DFT results

Task: estimate the PBEsol+D3 result for a two-dimensional crystal of Sb2Te3.
Answer: electron effective mass 0.10 m₀

Task: estimate the DFT-PBEsol result for Cd3HgS4 in Cm.
Answer: average volume per atom 24.9 Å3/atom

Q: What does SevenNet-l3i5 (machine-learned potential) give for Pb2ZnReO6 in Fm-3m?
A: The bulk elastic modulus is 130 GPa.

Experiment gives SrTiO3 (cubic perovskite) a band gap of 3.25 eV (indirect).
Task: estimate the B3LYP result for SrTiO3 in No. 38.
Answer: calculated band-gap energy 3.85 eV

Task: estimate the r²SCAN+rVV10 result for Y2Zr2O7 in Fd-3m (-1.6% biaxial strain in the (001) plane).
Answer: E_strained − E_unstrained 7.414 meV per atom and avg. in-plane stress (+ = tension) -5.907 GPa

Q: What does WC give for Ta3NiSi4 in No. 6 (ε_biax = -4.5% in the (001) plane) (remark: doubtful: the average over energy may be far from the value at the Fermi level itself, and can even change the other way)?
A: The density of electronic states g(E) within roughly 0.2 eV on either side of the Fermi level is 0.369 states/eV per atom.

Q: What does DFT (r2SCAN) give for Ruddlesden-Popper Sr2ZrO4 in I4/mmm (-4.5% biaxial strain in the (001) plane)?
A: The out-of-plane strain ε_⊥ for the (001) orientation is 2.977 %.

Q: What does DFT-PBE give for HfWN2 in P-6m2 (+2.4% biaxial strain in the (0001) plane)?
A: The average volume per atom is 11.2 Å3/atom.

Task: estimate the SevenNet-l3i5 (machine-learned potential) result for Fe2CoAu in No. 123 (ε_biax = -1.5% in the (110) plane) (remark: doubtful: it relaxed to a cell whose proportions differ from the given one's by over 8%).
Answer: average volume per atom 13.3 Å3/atom

Task: estimate the SCAN result for LiWO2 in No. 166 (remark: doubtful).
Answer: Fermi velocity averaged over the Fermi surface 8.614 10⁵ m/s

Q: What does PBE+D3(BJ) give for InGaSe2 in R3m (remark: without LO-TO splitting)?
A: The highest Γ-point phonon frequency is 263 1/cm.

In the lab, TiN (Fm-3m) shows a shear modulus of 173 GPa (Brillouin scattering), a Young's modulus of 440 GPa, a C11 of 625 GPa (cubic) and a C12 of 171 GPa (cubic).
Q: What does DFT-PBE give for rock-salt TiN in No. 225?
A: The density of electronic states g(E) within roughly 0.2 eV on either side of the Fermi level is 0.424 states/eV per atom, the Fermi velocity averaged over the Fermi surface is 7.050 10⁵ m/s, the arithmetic mean of the Voigt and Reuss shear moduli is 183.2 GPa, the Hill-averaged Young's modulus is 450.5 GPa, the elastic tensor component C11 is 576.8 GPa and the elastic tensor component C12 is 128.0 GPa.

Measurements on SrZrO3 (Pnma) find a volume of 13.79 Å³/atom (diffraction).
Q: What does MACE-MPA-0 (machine-learned potential) give for SrZrO3 in No. 38?
A: The average volume per atom is 14.9 Å3/atom.

Measurements on WSi2 (hexagonal, P6222) find a band gap of 0.4 eV (film, from temperature dependence of resistivity, resistivity versus temperature).
Q: What does hybrid DFT (HSE06) give for hexagonal WSi2 in P6222?
A: The calculated band-gap energy is 0.43 eV.

Task: estimate the HSE03 result for FeGeO3 in No. 15.
Answer: total magnetic moment per atom 0.80 μ_B/atom

Q: What does DFT-PBEsol give for AgAlSeS in No. 24 (remark: doubtful)?
A: The direction-averaged hole mass m_h (harmonic mean) is 0.539 m₀.